First-principles data

crystal; space group; case; lab value; theory; volume [Å^3/atom]
SrScAgS3 (strontium scandium silver sulfide); Cmcm; -; -; PBEsol; 20.6
intermetallic AlNiCu2; Pmm2; -; -; optPBE-vdW; 12.3
TiZnGe (titanium zinc germanide); P-6m2; -; -; SevenNet-l3i5 (machine-learned potential); 16.0
intermetallic TiTa2Nb3; P4/mmm; -3% uniaxial strain along [110]; -; CHGNet 0.3.0 (machine-learned potential); 18.2
half-Heusler RhZrSb; -; -; -; SCAN+rVV10; 20.4
V2O5 (vanadium oxide); P-1; -; V2O5 (Pmmn): volume 12.80 Å³/atom (292 K, diffraction); r2SCAN; 13.0
Sc2InN3; Immm; -; -; r2SCAN; 11.9
Hf2N2S; Immm; -1.2% uniaxial strain along [010]; -; PET-OMat-S (machine-learned potential); 16.7